| Crystal | Symmetry | System | experimental value | Theory | Result |
|---|---|---|---|---|---|
| Zr5Al3 | I4/mcm | - | formation enthalpy = -384 kJ/mol, or -0.4975 eV/atom (Knudsen effusion) | r2SCAN | formation energy -0.43 eV/atom |
| Ga11LiNb18 | C2 | - | - | r2SCAN | net magnetic moment 0.00 μB/atom |
| B2CrNb2 | P4/mbm | - | - | r2SCAN | elongation of the equilibrium shape 1.01; flatness of the equilibrium shape 1; share of the equilibrium shape on its main form of face 32.8 %; mean surface energy of the equilibrium shape 3.28 J/m²; formation energy of a 5 nm particle -0.367 eV per atom; sphericity of the equilibrium shape 0.97 |
| Al8AuH48Li7Rb16 | C2/m | - | - | r²SCANh | calculated band gap 2.17 eV |
| CaGa2O7Sb2 | R32 | - | - | r2SCAN | bulk modulus 61 GPa |
| Na3O6Sr2Ta | Fddd | - | - | r2SCAN | electronic permittivity by r2SCAN 3.30 |
| B2Co3Gd | P6/mmm | - | - | r2SCAN | density 9.06 g/cm³; energy above competing phases 35 meV/atom; cohesive energy 5.44 eV/atom; states at Fermi level 0.34 per eV per atom |
| AlInSe3 | P6_1 | (11-20) slab | - | r²SCAN+rVV10 | surface energy 0.51 J/m2 |
| Ba2CuSi | R3m | - | - | r2SCAN | bulk modulus 13 GPa |
| NiOZr3 | Cmcm | - | - | r2SCAN | bulk modulus 162 GPa |
| Ag2KSe4Ta | Ama2 | - | - | r²SCAN+rVV10 | density 5.35 g/cm³; energy above competing phases 17 meV/atom; cohesive energy 4.01 eV/atom |
| CsGaP | Immm | - | - | r²SCAN+rVV10 | formation energy -0.50 eV/atom |
| Hf4N4Sc | I4/m | - | - | r2SCAN | surface energy of the lowest termination of the easiest face 1.67 J/m²; work function of the lowest termination of the easiest face 2.78 eV |
| HfSe4Ta | C2/m | - | - | r2SCAN | calculated band gap 0.00 eV |
| paramontroseite vanadium dioxide | - | - | density = 4 g/cm³ (paramontroseite, orthorhombic) | HSE06 | calculated least direct gap 2.63 eV; density 4.30 g/cm³; energy above competing phases 48 meV/atom |
| GaSiS3 | P-31m | - | - | r²SCAN+rVV10 | shear modulus 21 GPa; Young's modulus 54 GPa |
| BiInS3 | P2_1/m | - | - | r²SCAN+rVV10 | density 5.62 g/cm³; energy above competing phases 29 meV/atom; cohesive energy 3.46 eV/atom |
| PbSeSnTe | R3m | - | - | the study of doping limits (r²SCAN+rVV10, against HSE06's band edges) | n-type doping limit below the conduction-band bottom 0.152 eV; p-type doping limit above the valence-band top -0.58 eV |
| Ag3Sn2Te4 | C2/c | (010) surface | - | the study of adsorption in HSE06+D4 (starting from r²SCAN+rVV10's structures) | adsorption energy of H by HSE06+D4 0.08 eV |
| Br2Pb2Se | P-3m1 | (0001) slab | - | r²SCAN+rVV10 | surface energy 0.10 J/m2 |
| strontium tetraborate | Pmn2_1 | - | - | HSE06 with spin-orbit coupling where it matters, over all directions | mean electron effective mass 1.36 m_e |
| AlCuHg2S4 | I-4 | - | - | HSE06 | calculated band gap 1.38 eV |
| LaY | R3m | - | - | r2SCAN | formation energy 0.00 eV/atom |
| STaTe | P2_1/m | - | - | r²SCAN+D4 | volume 23.8 Å³/atom |